Simulation summary

formula & symmetry & case & method & remark & result & experiment \\
\hline
Mn3Cr5Fe3Si5 & R3m & - & DFT-r2SCAN & doubtful & lattice constant a 8.147 angstrom; c 10.10 angstrom; theoretical density 6.291 g cm⁻³; mean distance to the closest neighbouring atom 2.412 angstrom; shortest Si–neighbor distance in the first coordination shell 2.356 angstrom; longest Si bond length in the first coordination shell 3.112 angstrom & - \\
G-phase MnAl$_{12}$ & - & under uniaxial strain of +1.5% in the [111] direction & DFT-r2SCAN & - & lattice constant a 7.431 angstrom; theoretical density 3.066 g cm⁻³; mean distance to the closest neighbouring atom 2.647 angstrom; shortest Al–neighbor distance in the first coordination shell 2.634 angstrom; longest Al bond length in the first coordination shell 2.910 angstrom; average transverse strain -0.253 % & unstrained MnAl12 (1/0 cubic approximant, Im-3): a = 7.5 Å \\
C6H6O4 & P21 & - & r2SCAN+D3(BJ) & - & lattice constant a 5.582 angstrom; unit-cell parameter b 7.028 angstrom; c 7.523 angstrom; theoretical density 1.613 g cm⁻³; mean distance to the closest neighbouring atom 1.163 angstrom; β (conventional cell) 97.55 deg & a = 5.753, b = 7.029, c = 7.815 Å (single crystal, 173 K, single-crystal X-ray diffraction, on the paper's own axes) \\
Cs$_2$CaZn$_2$S$_4$ (cesium calcium zinc sulfide) & C2/m & - & DFT-HSE06 & - & lattice constant a 15.60 angstrom; unit-cell parameter b 4.062 angstrom; c 8.095 angstrom; theoretical density 3.855 g cm⁻³; mean distance to the closest neighbouring atom 2.651 angstrom; β (conventional cell) 108.5 deg & - \\
hexagonal FeGe & P6/mmm & - & DFT-r2SCAN & - & lattice constant a 4.986 angstrom; c 4.111 angstrom; theoretical density 7.231 g cm⁻³; mean distance to the closest neighbouring atom 2.498 angstrom & a = 4.997 Å (hexagonal) \\
BaV$_3$O$_8$ (barium vanadium oxide) & P2$_1$/m & - & DFT-r2SCAN & - & lattice constant a 7.428 angstrom; unit-cell parameter b 5.538 angstrom; c 8.217 angstrom; theoretical density 4.299 g cm⁻³; mean distance to the closest neighbouring atom 1.765 angstrom; β (conventional cell) 107.2 deg & a = 7.432, b = 5.549, c = 8.2 Å (monoclinic, powder XRD, on the paper's own axes) \\
CaNiF6 & R-3 & - & DFT-HSE06 & - & lattice constant a 5.189 angstrom; c 13.99 angstrom; theoretical density 3.250 g cm⁻³; mean distance to the closest neighbouring atom 1.834 angstrom; shortest Ca–neighbor distance in the first coordination shell 2.290 angstrom; longest Ca bond length in the first coordination shell 2.290 angstrom & - \\
intermetallic Nb$_5$Ir$_4$Pd & P4/mmm & under uniaxial strain of -2% in the [001] direction & DFT-r2SCAN & - & lattice constant a 2.870 angstrom; c 19.19 angstrom; theoretical density 14.07 g cm⁻³; mean distance to the closest neighbouring atom 2.778 angstrom; shortest Ir–neighbor distance in the first coordination shell 2.756 angstrom; longest Ir bond length in the first coordination shell 2.870 angstrom & - \\